Simulation summary

According to r2SCAN meta-GGA, orthorhombic W2Co (Fmmm) has an atomic volume of 14.0 Å³/atom.
At the PET-OMat-S (machine-learned potential) level, monoclinic Ba2BiTaO6 (+1% (100) biaxial strain) shows an atomic volume of 16.4 Å³/atom.
According to DFT-LDA, palmierite-type Ba3Nb2O8 (-1% (10-10) biaxial strain) has an atomic volume of 16.2 Å³/atom. In the lab, unstrained Ba3Nb2O8 (R-3m) shows a volume of 17.29 Å³/atom (diffraction).
According to EAM (force field), MoNiCuAl (F-43m) has an atomic volume of 14.0 Å³/atom.
According to MACE-MPA-0 (machine-learned potential), hexagonal TaVCN (P6_3mc) has an atomic volume of 10.1 Å³/atom.
At the DFT (PBEsol) level, rhombohedral ordered MgSe0.5Te0.5 (R3m) shows an atomic volume of 29.6 Å³/atom.
At the SevenNet-0 (machine-learned potential) level, orthorhombic Sc3InBi2O4 (Amm2) shows an atomic volume of 19.1 Å³/atom.
According to PET-OMat-S+D3(BJ) (machine-learned potential), triclinic NbTe2Br2 (P-1) (+4.5% (001) biaxial strain) has an atomic volume of 29.8 Å³/atom.
At the rSCAN level, K2HfH6 (P-62m) (+1.5% biaxial strain in the (0001) plane) shows an atomic volume of 12.7 Å³/atom.
At the HSE06 hybrid DFT level, triclinic BeAg2HfTe3Se (P1) shows an atomic volume of 28.9 Å³/atom.
According to PET-OMat-S (machine-learned potential), tetragonal CdIn3Ga8 (P-4m2) has an atomic volume of 22.1 Å³/atom.
At the DFT (PBEsol) level, rhombohedral V2GaC (R-3m) shows an atomic volume of 11.7 Å³/atom.
According to r2SCAN meta-GGA, TaTe (P-6m2) has an atomic volume of 21.4 Å³/atom.
According to r2SCAN meta-GGA, monoclinic InGaSTe2 (Cc) has an atomic volume of 31.9 Å³/atom.
At the SCAN+rVV10 level, tetragonal Rh2CdIn (P4/mmm) shows an atomic volume of 16.0 Å³/atom.
According to LDA+U, rhombohedral PbMgC2O6 (R-3) has an atomic volume of 11.1 Å³/atom.
According to DFT-LDA, tetragonal BaCa2PSb (P4mm) has an atomic volume of 35.5 Å³/atom.
At the DFT-LDA level, B11 TiAu shows an atomic volume of 16.1 Å³/atom. When TiAu (Pm-3m) is measured, the volume is 17.23 Å³/atom (diffraction).
According to DFT (PBEsol), cubic Ni4In5Sn3 (P-43m) has an atomic volume of 19.2 Å³/atom.
According to HSE06 hybrid DFT, tetragonal BaPtSn2Si (I4mm) has an atomic volume of 24.2 Å³/atom.
According to DFT-LDA, cubic TiRhCuSn (F-43m) has an atomic volume of 14.7 Å³/atom.
At the PET-MAD-S 1.6+D3(BJ) (machine-learned potential) level, orthorhombic CaAg2SiS4 (I222) shows an atomic volume of 20.7 Å³/atom.
At the PET-MAD-S 1.6 (machine-learned potential) level, rhombohedral Pb3Sn2Se4Te (R3m) shows an atomic volume of 29.8 Å³/atom.
According to r2SCAN meta-GGA, cubic YCo4Ga (F-43m) has an atomic volume of 14.0 Å³/atom.